Computed values

[DFT-r2SCAN] Tc2FeSi (space group Fm-3m, no. 225): ΔH_f = -0.33 eV/atom
[DFT-HSE06] chalcopyrite CuGaS2: cell volume per atom = 18.9 Å3/atom [experimental value: volume = 18.75 Å³/atom (diffraction)]
[DFT-r2SCAN] Ga2O3 (space group Cc, no. 9): modulus of elasticity in shear = 27.2 GPa, elastic modulus (E) = 70 GPa [experimental value: Ga2O3 (C2/m): Young's modulus = 209.3 GPa (single crystal, resonant ultrasound spectroscopy); Ga2O3 (β, C2/m): shear modulus = 88 GPa (Voigt average from measured single-crystal stiffnesses)]
[DFT-r2SCAN] Hf2Zn3 (space group Cmcm), (100) surface: vacuum work function = 3.72 eV
[DFT-r2SCAN] ordered Ga0.5Al0.5As0.5P0.5 (space group R3m, no. 160): K_0 = 81 GPa
[DFT-r2SCAN] Ti3Tc2Sn (space group P4/mmm, no. 123): cell volume per atom = 16.1 Å3/atom
[DFT-r2SCAN] ReFe15 (space group Pm-3m, no. 221): modulus of elasticity in shear = 68 GPa, elastic modulus (E) = 181 GPa
[r²SCAN+rVV10] Al2SnCl8 (space group C2/c, no. 15): cell volume per atom = 27.7 Å3/atom
[DFT-r2SCAN] tetragonal spinel MgTi2O4: ΔH_f = -3.10 eV/atom
[DFT-r2SCAN] ordered Hg0.4Cd0.6Se0.2S0.8 (space group I-4m2, no. 119), (001) surface plane: surface energy γ = 0.16 J m⁻²
[r²SCAN+rVV10] cubic BaF2: cell volume per atom = 19.5 Å3/atom [experimental value: volume = 19.86 Å³/atom (diffraction)]
[DFT-HSE06] SiSeS (space group P21/c, no. 14): calculated band gap E_g = 3.70 eV
[DFT-r2SCAN] HoFeO3 (space group Pnma): K_0 = 198 GPa
[r²SCAN+rVV10] ordered TeBrCl (space group P1, no. 1), (02-1) surface plane: surface energy γ = 0.18 J m⁻²
[r²SCAN+rVV10] rock-salt SrO (space group Fm-3m, no. 225): calculated band gap E_g = 3.75 eV [experimental value: band gap = 5.8 eV]
[DFT-r2SCAN] Er4AgAl12 (space group Im-3m, no. 229) (remark: 4f moments left out): net magnetization = 0.00 μB/atom
[DFT-HSE06] BaZnOSe (space group P63mc, no. 186): calculated smallest direct gap = 3.14 eV
[DFT-HSE06] Ba(N3)Cl (space group P21/m, no. 11): calculated smallest direct gap = 5.54 eV
[DFT-HSE06] olivine-type Ca2SiS4: calculated smallest direct gap = 4.25 eV
[r²SCAN+rVV10] Ga2Te3 (space group Cc): K_0 = 31 GPa
[DFT-r2SCAN] ordered FeGa0.5Al0.5 (space group Pmmm, no. 47): ΔH_f = -0.13 eV/atom
[r²SCAN+rVV10] Ca3SbP (space group Pm-3m, no. 221), (110) surface plane (remark: perhaps lowered by a distortion): surface energy γ = 1.29 J m⁻²
[DFT-HSE06] LiAlGeS4 (space group I-4, no. 82): calculated smallest direct gap = 4.21 eV
[DFT-r2SCAN] Ti3Mn (space group Fm-3m, no. 225): maximum local magnetic moment = 3.39 μ_B, saturation magnetic polarisation J_s = 0.22 T, unsigned degree of spin polarisation at E_F = 74 %
[diffusion Monte Carlo on cohesion (with LDA's fixed nodes)] RbBaI3 (space group R-3, no. 148): cohesive energy E_coh from diffusion quantum Monte Carlo = 3.34 eV/atom
[DFT-r2SCAN] Fe3Pd13 (space group P4/mmm): K_0 = 185 GPa
[DFT-r2SCAN] CaNi3Zn2 (space group P6/mmm, no. 191), (11-21) surface plane, spin-unpolarized: vacuum work function = 3.94 eV
[DFT-r2SCAN] Nb2FeCo3 (space group P63/mmc, no. 194): ΔH_f = -0.07 eV/atom
[DFT-r2SCAN] Sr3CoNbO7 (space group Aea2): K_0 = 118 GPa
[r²SCAN+U+rVV10] alpha-CuV2O6 (space group P-1): maximum local magnetic moment = 0.71 μ_B, saturation magnetic polarisation J_s = 0.00 T, energetic preference for ferromagnetism over the lowest-lying alternative ordering = -5.7 meV per magnetic atom [experimental value: ordered moment = 0.7 μB (triclinic, for Cu, 0 K, powder neutron diffraction with NMR extrapolation)]
[DFT-r2SCAN] Na2P2S6 (space group P21/m): calculated band gap E_g = 2.39 eV
[r²SCAN+rVV10] NaSbI4 (space group P2/c): mass per unit volume = 4.62 g/cm^3, cohesive energy E_c = 2.36 eV/atom